delta-niobium dihydride was studied in DFT (LDA), where its bulk modulus equals 200 GPa.
Within DFT-PBEsol, ordered Ga0.5Al0.5N (R-3m) is found to have a bulk modulus of 248 GPa.
Mg8SiGe3 (Pm-3m) was studied in PET-OMAD-S (machine-learned potential), where its bulk modulus equals 50 GPa.
Within SevenNet-0 (machine-learned potential), NbAlC (P4/nmm) (remark: doubtful: the cell is unstable against strain in DFT) is found to have a bulk modulus of 158 GPa.
InBN2 (P-4m2) (-0.5% biaxial strain in the (001) plane) was studied in DFT-PBEsol, where its bulk modulus equals 226 GPa.
CaGaC (P4/nmm) was studied in SevenNet-l3i5 (machine-learned potential) (remark: doubtful: the cell is unstable against strain in DFT), where its bulk modulus equals 60 GPa.
Within DFT-PBEsol, ordered TaGe0.5Si1.5 (P4mm) is found to have a bulk modulus of 184 GPa.
Sc4Cu3Au (Im-3m) was studied in PET-MAD-S 1.6 (machine-learned potential), where its bulk modulus equals 86 GPa.
Within DFT-r2SCAN, Au2S (Pn-3m) is found to have a bulk modulus of 79 GPa. When Au2S (Pn-3m) is measured, the bulk modulus is 16.4 GPa (cubic cuprite-type, powder, 300 K, diamond-anvil cell synchrotron XRD).
Within DFT-PBEsol, TiRu (R-3m) is found to have a bulk modulus of 234 GPa.
CdHgSe2 (R3m) was studied in PET-OMAD-S (machine-learned potential), where its bulk modulus equals 51 GPa.
TiNbCN (P4/mmm) was studied in r²SCAN+D3(BJ), where its bulk modulus equals 309 GPa.